First-principles data

At the DFT (r2SCAN) level, ordered PbS0.8Se0.2 (#12) shows a volume of 27.2 Å³ per atom.
At the DFT (r2SCAN) level, Al3As2Sb (I-4m2) shows a volume of 25.0 Å³ per atom.
According to MACE-MPA-0 (machine-learned potential), Pb3HfNb2O9 (Cmmm) has a volume of 14.1 Å³ per atom.
At the DFT-PBE level, CoPd (#166) (+0.75% biaxial strain in the (10-10) plane) shows a volume of 13.5 Å³ per atom.
At the PET-OMat-S (machine-learned potential) level, NiRu (#166) shows a volume of 12.5 Å³ per atom.
At the DFT-PBE level, ordered Sb2Se0.75Te0.25 (#156) shows a volume of 29.9 Å³ per atom.
At the DFT-PBEsol level, NdVO3 (#221) shows a volume of 11.0 Å³ per atom. Experiment gives NdVO3 (Pm-3m) a volume of 11.77 Å³/atom (diffraction).
According to Stillinger-Weber (force field), HgZn5Te6 (Cm) (-3% biaxial strain in the (100) plane) has a volume of 28.2 Å³ per atom.
At the DFT-PBE level, CdHgCo4O8 (#216) shows a volume of 10.9 Å³ per atom.
At the DFT-PBE level, ordered Hf0.5Zr0.5N (#12) (C2/m order with 50% unlike pairs) shows a volume of 11.9 Å³ per atom.
At the PET-OMAD-S+D3(BJ) (machine-learned potential) level, TiSiC2 (#156) (+2.4% biaxial strain in the (0001) plane) shows a volume of 11.7 Å³ per atom.
At the DFT (r2SCAN) level, HfSn3S8 (Cmmm) (at 1.5 GPa) shows a volume of 22.4 Å³ per atom.